Task: estimate the PET-MAD-S 1.6 (machine-learned potential) result for PtHg2 (P4/mmm) (+3% uniaxial strain along [110], other dimensions held) (remark: without LO-TO splitting).
Answer: highest zone-center phonon frequency 151 cm-1

Task: estimate the DFT-LDA result for ordered Mg0.5Zn0.5O (#123) (uniaxial strain ε = +2% along [100]) (remark: without LO-TO splitting).
Answer: highest zone-center phonon frequency 528 cm-1

Q: What does Tersoff (force field) give for Ge3Si (P-6m2) (+3% uniaxial strain along [0001]) (remark: without LO-TO splitting)?
A: The highest zone-center phonon frequency is 422 cm-1.

Q: What does PET-OMat-S (machine-learned potential) give for a 2D form of tin diselenide (uniaxial strain of +2.4% in the sheet plane, transverse to the shortest primitive vector) (remark: without LO-TO splitting)?
A: The highest zone-center phonon frequency is 246 cm-1.

Task: estimate the PET-OMat-S (machine-learned potential) result for RuAl5 (#167) (remark: without LO-TO splitting).
Answer: highest zone-center phonon frequency 391 cm-1

Task: estimate the MEAM (force field) result for MnFeNi2 (#47) (remark: not the ground state; without LO-TO splitting).
Answer: highest zone-center phonon frequency 270 cm-1

Task: estimate the GGA-PBEsol result for GaAlSb2 (P3m1) (-1% biaxial strain in the (11-20) plane) (remark: without LO-TO splitting).
Answer: highest zone-center phonon frequency 323 cm-1

Q: What does r2SCAN meta-GGA give for a 2D form of ordered PbS0.5Se0.5 (remark: without LO-TO splitting)?
A: The highest zone-center phonon frequency is 252 cm-1.

Q: What does SevenNet-0 (machine-learned potential) give for NaLaSn2O6 (#121) (remark: without LO-TO splitting)?
A: The highest zone-center phonon frequency is 728 cm-1.

Q: What does PET-OMat-S (machine-learned potential) give for AgIn2Au (Cmmm) (remark: without LO-TO splitting)?
A: The highest zone-center phonon frequency is 152 cm-1.

Q: What does GGA-PBE give for NaCu3O2 (#166) (remark: doubtful; without LO-TO splitting)?
A: The highest zone-center phonon frequency is 625 cm-1.

Task: estimate the MACE-MPA-0 (machine-learned potential) result for ordered AlP0.8Sb0.2 (#82) (remark: without LO-TO splitting).
Answer: highest zone-center phonon frequency 405 cm-1

Task: estimate the GGA-PBEsol result for rock salt potassium chloride (#225) (remark: without LO-TO splitting).
Answer: highest zone-center phonon frequency 139 cm-1
Experiment gives it a highest zone-centre phonon of 145.4 cm⁻¹.

Task: estimate the SevenNet-l3i5 (machine-learned potential) result for trigonal tellurium (#154) (remark: without LO-TO splitting).
Answer: highest zone-center phonon frequency 101 cm-1
Experiment gives Te (P3221) a highest zone-centre phonon of 142 cm⁻¹ (crystalline tellurium, Raman scattering).

Task: estimate the GGA-PBEsol result for K2HF (#123) (+3% biaxial strain in (110), no Poisson relaxation) (remark: without LO-TO splitting).
Answer: highest zone-center phonon frequency 598 cm-1

Q: What does MACE-MPA-0 (machine-learned potential) give for YSb5O12 (#166) (remark: without LO-TO splitting)?
A: The highest zone-center phonon frequency is 759 cm-1.

Task: estimate the GGA-PBEsol result for ordered Mg0.5Cd0.5Te (#160) (remark: without LO-TO splitting).
Answer: highest zone-center phonon frequency 248 cm-1

Q: What does SevenNet-0+D3(BJ) (machine-learned potential) give for Sc2GaAlO6 (#146) (remark: without LO-TO splitting)?
A: The highest zone-center phonon frequency is 666 cm-1.

Task: estimate the MACE-MPA-0 (machine-learned potential) result for Al5ZnO8 (#216) (remark: without LO-TO splitting).
Answer: highest zone-center phonon frequency 730 cm-1

Task: estimate the PET-OMat-S (machine-learned potential) result for RuCo2NiSi8 (R3m) (remark: without LO-TO splitting).
Answer: highest zone-center phonon frequency 364 cm-1

Task: estimate the SevenNet-0 (machine-learned potential) result for Na2CoGaO4 (#164) (remark: without LO-TO splitting).
Answer: highest zone-center phonon frequency 517 cm-1

Q: What does PET-OMAD-S (machine-learned potential) give for RhIrO4 (Cmmm) (at 16 GPa) (remark: without LO-TO splitting)?
A: The highest zone-center phonon frequency is 824 cm-1.

Q: What does GGA-PBE give for alpha-quartz SiO2 (P3221) (-3.6% uniaxial strain along [0001]) (remark: without LO-TO splitting)?
A: The highest zone-center phonon frequency is 1128 cm-1.
In the lab, unstrained SiO2 (P3221) shows a highest zone-centre phonon of 1157 cm⁻¹ (1.5 K, infrared reflectivity fit).

Task: estimate the PET-OMat-S+D3(BJ) (machine-learned potential) result for Cd2PI (#160) ((0001) plane strained biaxially by -1%) (remark: without LO-TO splitting).
Answer: highest zone-center phonon frequency 300 cm-1

Task: estimate the GGA-PBEsol result for β-tin nitride (remark: without LO-TO splitting).
Answer: highest zone-center phonon frequency 758 cm-1

Q: What does GGA-PBEsol give for lanthanum tantalate (#115) (remark: without LO-TO splitting)?
A: The highest zone-center phonon frequency is 652 cm-1.
In the lab, LaTaO4 (P21/c) shows a highest zone-centre phonon of 832 cm⁻¹ (polycrystal, 97.5% dense, infrared reflectivity fit).

Q: What does PW91 give for a 2D form of tin disulfide (remark: without LO-TO splitting)?
A: The highest zone-center phonon frequency is 347 cm-1.

Task: estimate the DFT-LDA result for RbPbBr3 (Pm-3m) (at 2 GPa) (remark: without LO-TO splitting).
Answer: highest zone-center phonon frequency 156 cm-1

Q: What does GGA-PBEsol give for LaAgZnAs2 (#156) (applied [1-100]–[0001] shear of +1.8%) (remark: without LO-TO splitting)?
A: The highest zone-center phonon frequency is 198 cm-1.

Q: What does PET-MAD-S 1.6 (machine-learned potential) give for ZrMoGeSi3 (#38) (remark: without LO-TO splitting)?
A: The highest zone-center phonon frequency is 324 cm-1.

Q: What does rVV10 give for Pb4SSeTe2 (#6) (remark: without LO-TO splitting)?
A: The highest zone-center phonon frequency is 180 cm-1.

Q: What does GGA-PBEsol give for TaIrO4 (#14) (remark: without LO-TO splitting)?
A: The highest zone-center phonon frequency is 723 cm-1.